Computed values

[r2SCAN+D4] orthorhombic TiI2F2 (Immm, no. 71): heat of formation = -2.3 eV atom⁻¹
[evGW0 from r2SCAN] orthorhombic lithium metaborate (Pna2_1, no. 33): minimum direct band gap (evGW0) = 12.32 eV [measured: LiBO2 (P21/c): optical gap 7.56 eV (vacuum-UV transmission cutoff)]